DFT results

La2O3Te [Immm]; r²SCAN+rVV10; average volume per atom: 18 A^3/atom
LiSr2AlS4 [P21]; DFT-PBE; average volume per atom: 23 A^3/atom
Sc2FeIr5B2 [P4/mbm]; DFT-PBE; average volume per atom: 13 A^3/atom; vs experiment: volume = 13.30 Å³/atom (diffraction)
V2As3 [C2/m]; DFT (r2SCAN); average volume per atom: 18 A^3/atom
ZrNaRbF₆ [F4̄3m]; r²SCAN0; average volume per atom: 17 A^3/atom
Co₂Sr₂O₅ [Cc]; DFT (r2SCAN); average volume per atom: 13 A^3/atom; vs experiment: Co2Sr2O5 (Ima2): volume = 13.36 Å³/atom (diffraction)
GeSiP₂N₆ [C2/c]; DFT (r2SCAN); average volume per atom: 9 A^3/atom
BaCu2GaS4 [Ama2]; DFT-PBE; average volume per atom: 23 A^3/atom
TiNb2WC4 [P3m1]; DFT (r2SCAN); average volume per atom: 11 A^3/atom
MgCuLuS₃ [Cmcm]; DFT (r2SCAN); average volume per atom: 18 A^3/atom
Al₄ZnLiAs₅ [I4̄]; DFT (r2SCAN); average volume per atom: 21 A^3/atom
NpPaO₂F₆ [R3̄]; DFT (r2SCAN); average volume per atom: 13 A^3/atom